Crystal, Space group, Case, experiment, Functional, Remark, Result
BiCrS₂Br₂, "Pmm2, orthorhombic", "free-standing 2D crystal, layer number N = 1", -, SevenNet-l3i5 (machine-learned potential), doubtful: it includes the strain energy of another functional's geometry, formation energy from the elements -0.64 eV/atom
LiAlGe, "F-43m, cubic", "P(Ge), 1-in-16 replacement", -, WC, -, "near-Fermi-level density of states (DOS, window half-width ≈ 0.4 eV) 0.096 states/eV per atom"
HfSn3O8, C222, "V substituting for Sn (site 2 of 2), 1 in 12", -, LDA+U, -, total spin magnetic moment of the cell 1 Bohr magnetons; highest spin magnetic moment among all atomic sites 0.976 Bohr magnetons
S phase (MgCuAl₂), -, "(001) slab, film thickness 3.5 Å", -, GGA-PBEsol, -, surface energy 1.61 J/m2
theta-Al₂Cu, -, "(101) slab, film thickness 9.4 Å", -, PET-MAD-S 1.6 (machine-learned potential), -, surface energy 1.26 J/m2
C54 TiSi2, Fddd, -, -, GGA-PBEsol, -, "near-Fermi-level density of states (DOS, window half-width ≈ 0.2 eV) 0.365 states/eV per atom"
Ge₂STe, "Cm, monoclinic", "neutral Te(S) (site 1 of 2), 32-atom cell, chemical potentials of the pure elements", -, PET-OMAD-S (machine-learned potential), -, defect formation enthalpy ΔHf 0.45 eV
ZrTaC₂, "R-3m, rhombohedral", "(11-20) slab, film thickness 9.6 Å", -, GGA-PBE, doubtful: it includes the strain energy of another functional's geometry, surface energy 3.34 J/m2
CoAl (cobalt aluminide), "P6₃/mmc, hexagonal", -, -, GGA-PBEsol, -, "near-Fermi-level density of states (DOS, window half-width ≈ 0.4 eV) 0.882 states/eV per atom; spin polarisation near the Fermi level -25.36 %; highest spin magnetic moment among all atomic sites 0.558 Bohr magnetons"
HfZrGe2O8, I-4, -, -, GGA-PBE, -, elastic constant C44 67.82 GPa; Poisson's ratio (Hill) 0.315; longitudinal sound speed in the polycrystalline material 6.774 km s⁻¹; vt (polycrystal) 3.517 km s⁻¹; Debye characteristic temperature from elastic data 531.9 K
TaMoSSe₃, "P3m1, trigonal", -, -, GGA-PBE, doubtful, "near-Fermi-level density of states (DOS, window half-width ≈ 0.4 eV) 0.355 states/eV per atom"
WMoO₆, "Pm, monoclinic", "free-standing 2D crystal, layer number N = 1", -, r²SCAN, doubtful, ionization potential 8.56 eV
ZnSiAsBi, R3m, "(11-20) surface, 6.2 Å film", -, PET-OMAD-S (machine-learned potential), -, surface energy 0.51 J/m2
Pt₄SSe₃Te₄, "P3m1, trigonal", "neutral Seᵢ, 36-atom cell, chemical potentials of the pure elements", -, DFT-LDA, doubtful: it includes the strain energy of another functional's geometry, defect formation enthalpy ΔHf 2.36 eV
1T-vanadium ditelluride, -, "free-standing 2D crystal, layer number N = 1", "VTe2 (P-3m1): work function 4.7 eV (film, 1 layer, (001) face, 300 K, synchrotron photoemission)", rev-vdW-DF2, -, WF 4.79 eV
zinc-blende tin carbide, -, "(110) slab, 8.9 Å layer with hydrogen surface passivation", -, MACE-MPA-0 (machine-learned potential), -, γ (relative to bulk and molecular H₂) -0.625 J/m2
TlAlBr₄, "P-1, triclinic", -, -, rev-vdW-DF2, -, volume 29.7 Å³ per atom
SiC (silicon carbide), "P3m1, trigonal", "N(C) (site 4 of 5), 1-in-20 replacement", -, PBE0, doubtful, total spin magnetic moment of the cell 0.500 Bohr magnetons; highest spin magnetic moment among all atomic sites 0.008 Bohr magnetons
Ga₃As₂Sb, "P3m1, trigonal", "(11-20) slab, film thickness 8.2 Å", -, r²SCAN, -, calculated energy band gap 1.09 eV
In₅GaSe₄S₂, "Cm, monoclinic", "free-standing 2D crystal, layer number N = 1", -, rev-vdW-DF2, doubtful, electron affinity (EA) 4.74 eV
GeSi₂N₄, "P2₁/m, monoclinic", "neutral V(N) (site 3 of 4), 28-atom cell, chemical potentials of the pure elements", -, GGA-PBEsol, doubtful, defect formation enthalpy ΔHf 5.15 eV
LiLa2FeO6, R-3, "Co substituting for Fe, 1 in 4", -, r²SCAN, -, a 5.444 Å; c-axis length 13.08 Å; mean distance between the dopant and its 6 nearest neighbours 1.842 Å; per-atom volume change ΔV/V0 -0.226 %
CuPt-type InGaP₂, -, "(11-20) slab, film thickness 10.0 Å", "bulk Ga0.5In0.5P (CuPt-ordered, R3m): band gap 1.85 eV (298 K, ordered alloy, smallest gap observed)", rSCAN, -, calculated energy band gap 1.32 eV
In2Al5Ga3Sb10, Pm, -, -, GGA-PBEsol, -, calculated energy band gap 0.21 eV